Computed values

Formula; Symmetry; Case; Functional; Remark; Result; experiment
Au2In3; P63/mmc; (0001) surface, 19.9 Å film; vdW-DF; -; workfunction 3.7 eV; -
orthorhombic Mn₂Fe₄GeGa; Amm2, #38; -; MS-PBEl; -; total magnetic moment per atom 1.2 μB per atom; -
ScNi6P4; P-6m2; neutral Ni vacancy (4-fold site), 33-atom cell, from the pure elements; HSE; doubtful: it includes the strain energy of another functional's geometry; formation enthalpy 1.3 eV; -
monoclinic Bi₃GaO₆; P2₁/c, #14; S on the O site (S_O) (site 2 of 3), 1 in 24; SevenNet-l3i5 (machine-learned potential); -; energy of substitution 1.7 eV; -
C14 HfFe2; P63/mmc; -; r²SCAN; -; "mean density of states in a window of roughly ±0.4 eV centred on E_F 0.513 states/eV per atom; near-E_F spin polarization -2.09 %; largest on-site spin moment 2.321 Bohr magnetons"; -
tetragonal Sr₂Pt₄Ga₃Sn; P4̄m2, #115; Ge on the Sn site (Ge_Sn), 1 in 4; HSE; -; mean density of states in a window of roughly ±0.4 eV centred on E_F 0.396 states/eV per atom; -
tetragonal Cr₃B₂; P4/mbm, #127; neutral B monovacancy (V_B), 30-atom cell; r²SCAN; -; mean density of states in a window of roughly ±0.4 eV centred on E_F 0.704 states/eV per atom; -
monoclinic BiSb₃Se₆; P2₁/m, #11; Br on the Se site (Br_Se) (site 4 of 6), 1 in 24; PET-OMAD-S (machine-learned potential); -; energy of substitution -0.4 eV; -
monoclinic Mg₂Sn₂GeO₈(1 0 0) surface; C2/m, #12; 10.0 Å film; DFT-LDA; doubtful: it includes the strain energy of another functional's geometry; surface formation energy 1.0 J/m2; -
monoclinic Zr₂Ta₂WC₅; C2/m, #12; -; vdW-DF2; -; mean density of states in a window of roughly ±0.4 eV centred on E_F 0.287 states/eV per atom; -
wurtz-stannite Ag₂CdSiS₄; -; Cu on the Cd site (Cu_Cd), 1 in 4; r²SCAN+rVV10; doubtful: the moment doesn't fit the electron count, so bands are partly filled on this k-mesh; "net spin magnetic moment per cell 0.696 Bohr magnetons; largest on-site spin moment 0.140 Bohr magnetons"; -
TaRhNi4; F-43m; neutral Rh vacancy, 24-atom cell, from the pure elements; AM05; doubtful: it includes the strain energy of another functional's geometry; formation enthalpy 3.2 eV; -
tetragonal CrCo₃(1 0 0) surface; I4/mmm, #139; 3.5 Å film; HSE03; -; workfunction 4.1 eV; -
CrRuFeGe; R3m; -; r²SCAN; doubtful; calculated E_LUMO − E_HOMO 0.000 eV; -
monoclinic Sr₂PdZn₅; P2₁/m, #11; Ni on the Zn site (Ni_Zn) (3-fold site), 1 in 20; HSE; -; mean density of states in a window of roughly ±0.4 eV centred on E_F 0.400 states/eV per atom; -
MgCN2; R-3m; -; r²SCAN; -; "cell length a 3.264 Å; c lattice constant 14.13 Å"; a = 3.273, c = 14.128 Å (powder X-ray diffraction)